| crystal | space group | system | measured | functional | remark | highest-frequency Γ mode without LO–TO splitting [1/cm] |
|---|---|---|---|---|---|---|
| LaPtSn | P-6m2, hexagonal | -2.4% biaxial strain parallel to (11-20) | - | HSEsol | without LO-TO splitting | 185 |
| monoclinic Cu2GeS3 | Cc | +1.6% uniaxial strain along [001] | - | r²SCAN | without LO-TO splitting | 395 |
| Co4Si | I4/m | -0.5% uniaxial strain along [001] | - | GGA-PBEsol | without LO-TO splitting | 333 |
| alpha-quartz SiO2 | P3_221, trigonal | 3 GPa | SiO2 (P3221) at ambient pressure: highest zone-centre phonon 1157 cm⁻¹ (1.5 K, infrared reflectivity fit) | r²SCAN | without LO-TO splitting | 1159 |
| OsNi5 | Cmmm | - | - | GGA-PBEsol | without LO-TO splitting | 284 |
| ordered InAs0.75Sb0.25 | R3m, rhombohedral | - | - | GGA-PBEsol | without LO-TO splitting | 213 |
| CuAgGa2S2Se2 | P1, triclinic | lattice parameters set to CuAgIn2S2Se2 values | - | r²SCAN | without LO-TO splitting | 273 |
| Lu3TaO7 | C222_1, orthorhombic | lattice parameters set to La3TaO7 values | - | r²SCAN | without LO-TO splitting | 784 |